Simulation summary

[DFT (PBE)] Ba2SbVO6 (P4/mmm), ferromagnetic configuration: a-axis length = 4.092 Å, lattice parameter c = 8.306 Å, theoretical density = 6.486 g/cm^3, mean nearest-neighbour (NN) spacing = 2.201 Å
[DFT (PBEsol)] Ni3Sn4 (C2/m), -1% biaxial strain in the (100) plane: a-axis length = 12.21 Å, unit-cell parameter b = 3.993 Å, lattice parameter c = 5.137 Å, theoretical density = 8.930 g/cm^3, mean nearest-neighbour (NN) spacing = 2.558 Å, shortest Ni–neighbor distance in the first coordination shell = 2.513 Å; vs experiment: Ni3Sn4 (C2/m): a = 12.214, b = 4.06, c = 5.219 Å (diffraction, on the paper's own axes); unstrained Ni3Sn4 (C2/m): density 8.65 g/cm³ (298 K)
[PBE+D3(BJ)] O1-nickel(IV) oxide (P-3m1), +1.5% (0001) biaxial strain: a-axis length = 2.861 Å, theoretical density = 4.914 g/cm^3, mean nearest-neighbour (NN) spacing = 1.893 Å, shortest O–neighbor distance in the first coordination shell = 1.893 Å, longest O bond length in the first coordination shell = 1.893 Å
[r2SCAN+D3(BJ)] alpha-plumbous oxide (P4/nmm): a-axis length = 3.992 Å, lattice parameter c = 5.031 Å, theoretical density = 9.247 g/cm^3, mean nearest-neighbour (NN) spacing = 2.322 Å; vs experiment: a = 3.976, c = 5.025 Å (tetragonal), density 9.36 g/cm³ (red, 298 K)
[r2SCAN meta-GGA] HfNbN2 (Cm): a-axis length = 16.36 Å, unit-cell parameter b = 3.141 Å, lattice parameter c = 5.505 Å, theoretical density = 11.14 g/cm^3, mean nearest-neighbour (NN) spacing = 2.205 Å, lattice angle β of the conventional cell = 108.8 °
[DFT (PBE)] ZrCo6Ge6 (P6/mmm): a-axis length = 5.067 Å, lattice parameter c = 7.769 Å, theoretical density = 8.465 g/cm^3, mean nearest-neighbour (NN) spacing = 2.455 Å, shortest Co–neighbor distance in the first coordination shell = 2.430 Å, longest Co bond length in the first coordination shell = 2.629 Å; vs experiment: a = 5.061, c = 7.808 Å (single crystal, X-ray diffraction), density 8.45 g/cm³
[DFT (PBEsol)] TaV3O8 (Cmmm): a-axis length = 6.489 Å, unit-cell parameter b = 6.522 Å, lattice parameter c = 5.799 Å, theoretical density = 6.249 g/cm^3, mean nearest-neighbour (NN) spacing = 1.935 Å, shortest Ta–neighbor distance in the first coordination shell = 1.984 Å
[rev-vdW-DF2] WMoO6 (P2_1/m), +1.5% (001) biaxial strain: a-axis length = 3.898 Å, unit-cell parameter b = 3.794 Å, lattice parameter c = 13.89 Å, theoretical density = 6.074 g/cm^3, mean nearest-neighbour (NN) spacing = 1.791 Å, shortest O–neighbor distance in the first coordination shell = 1.685 Å
[DFT (PBE)] TiTaNbCo9 (P4mm): a-axis length = 3.616 Å, lattice parameter c = 10.82 Å, theoretical density = 9.999 g/cm^3, mean nearest-neighbour (NN) spacing = 2.542 Å
[DFT (PBEsol)] Pb6S5Se (C2/m), +1.5% (100) biaxial strain: a-axis length = 13.16 Å, unit-cell parameter b = 6.025 Å, lattice parameter c = 8.525 Å, theoretical density = 7.699 g/cm^3, mean nearest-neighbour (NN) spacing = 2.955 Å, shortest S–neighbor distance in the first coordination shell = 2.937 Å
[DFT (PBEsol)] hexagonal diplatinum silicide, +1.2% (0001) biaxial strain: a-axis length = 6.569 Å, lattice parameter c = 3.476 Å, theoretical density = 16.04 g/cm^3, mean nearest-neighbour (NN) spacing = 2.431 Å, shortest Pt–neighbor distance in the first coordination shell = 2.383 Å, longest Pt bond length in the first coordination shell = 2.834 Å; vs experiment: unstrained Pt2Si (Fe2P type, P-62m): a = 6.44, c = 3.573 Å; unstrained Pt2Si (β, Fe2P type, P-62m): density 16.271 g/cm³ (X-ray density)
[DFT (PBEsol)] NaH2AlCO5 (Imma), -1% uniaxial deformation along [001]: a-axis length = 5.597 Å, unit-cell parameter b = 6.789 Å, lattice parameter c = 10.17 Å, theoretical density = 2.476 g/cm^3, mean nearest-neighbour (NN) spacing = 1.339 Å, shortest Na–neighbor distance in the first coordination shell = 2.336 Å; vs experiment: NaH2AlCO5 (Imma): a = 5.585, b = 6.759, c = 10.425 Å (diffraction, on the paper's own axes); unstrained NaH2AlCO5 (dawsonite, Imma): density 2.42 g/cm³
[r2SCAN meta-GGA] Pt (Fm-3m), at 6 GPa: a-axis length = 3.916 Å, theoretical density = 21.57 g/cm^3, mean nearest-neighbour (NN) spacing = 2.769 Å, shortest Pt–neighbor distance in the first coordination shell = 2.769 Å, longest Pt bond length in the first coordination shell = 2.769 Å, change in cell volume = -2.050 %; vs experiment: Pt (cubic, Fm-3m) at ambient pressure: a = 3.923 Å (300 K); Pt (native platinum, Fm-3m) at ambient pressure: density 21.45 g/cm³
[DFT (PBEsol)] NaLaAg2Zn2 (Cm): a-axis length = 10.40 Å, unit-cell parameter b = 4.663 Å, lattice parameter c = 7.243 Å, theoretical density = 6.611 g/cm^3, mean nearest-neighbour (NN) spacing = 2.768 Å, lattice angle β of the conventional cell = 133.4 °
[DFT (PBE)] CrFe2P (I-4): a-axis length = 9.007 Å, lattice parameter c = 4.387 Å
[DFT (PBE)] SnWO5 (Pmn2_1), -3% uniaxial deformation along [100]: a-axis length = 3.702 Å, unit-cell parameter b = 3.898 Å, lattice parameter c = 13.92 Å, theoretical density = 6.323 g/cm^3, mean nearest-neighbour (NN) spacing = 1.893 Å, shortest Sn–neighbor distance in the first coordination shell = 1.963 Å